DFT results

ordered PbS0.5Se0.25Te0.25 in Pm, #6, under biaxial strain of +0.75% in the (100) plane by PBE0@PBE -> computed minimum vertical band gap 1.365 eV
BaFeCoAs2 in I-4m2, #119, under biaxial strain of +2.4% in the (100) plane by DFT-PBE -> c-axis lattice parameter 13.22 Å, crystallographic density Dx 6.506 g/cm^3, average nearest-neighbor distance 2.547 Å, minimum first-shell distance around As 2.319 Å, largest As–ligand distance in the first coordination shell 2.354 Å, perpendicular strain ε⊥ along the (100) normal -1.406 %
Sc2Ge2Te5 in P-3m1, #164, -0.5% uniaxial strain parallel to [1-100] by rev-vdW-DF2 -> computed bandgap 0.62 eV
Zn2SeTe in P3m1, -3.6% uniaxial strain along [0001] by DFT-r2SCAN -> length of lattice vector a 4.198 Å, c-axis lattice parameter 19.77 Å, crystallographic density Dx 5.569 g/cm^3, average nearest-neighbor distance 2.493 Å, minimum first-shell distance around Se 2.423 Å, largest Se–ligand distance in the first coordination shell 2.514 Å
GeS in P6_3mc, #186 by MS2 -> computed minimum vertical band gap 1.484 eV; vs experiment: GeS (Pnma): smallest direct gap 1.7 eV (single crystal, 20 K, photoreflectance)
ScYN2 in P4/mmm by DFT-PBE -> stiffness matrix element C44 138.6 GPa
TaVMoC2 in R3m, #160 by PET-OMat-S (machine-learned potential) -> bulk elastic modulus 256 GPa
Rb2PtCl4 in P4/mmm, #123 by DFT-PBEsol -> polycrystalline shear modulus in the Voigt-Reuss-Hill approximation 7.61 GPa, Young's modulus E in the Hill approximation 19.07 GPa, stiffness matrix element C11 24.14 GPa, stiffness matrix element C12 5.17 GPa, stiffness matrix element C13 8.65 GPa
C3GeSi6 in R3m by DFT-PBE -> D(E) averaged from about 0.2 eV below to about 0.2 eV above EF 0.156 states/eV per atom
MgCl2 in Pnnm, #58 by r2SCAN+D3(BJ)-ATM -> computed bandgap 5.87 eV; vs experiment: MgCl2 (R-3m): band gap 9.2 eV
TiCrC2 in R-3m, #166, -2.4% uniaxial strain parallel to [0001] by DFT-PBEsol -> frequency of the lowest Γ-point optical mode (negative values denote imaginary frequencies) 192.8 cm^-1
Ge2BiGaS5 in P3m1, #156 by DFT (LDA) -> frequency of the lowest Γ-point optical mode (negative values denote imaginary frequencies) -62.29 cm^-1
CdI2-type SnSe2, +3% uniaxial strain parallel to [1-100] by GW (G0W0@PBE) -> computed bandgap 0.49 eV; vs experiment: unstrained SnSe2 (1T layered hexagonal (trigonal), P-3m1): band gap 1.0 eV (optical absorption)
AlBP2 in P3m1, #156, under biaxial strain of +2% in the (0001) plane by PET-OMat-S (machine-learned potential) -> atomic volume 16.6 Å³/atom
Ge2S3Se, sheet by DFT-PBEsol (remark: doubtful) -> ionization potential 6.01 eV
InBN2 in R3m, #160 by WC -> computed bandgap 0.84 eV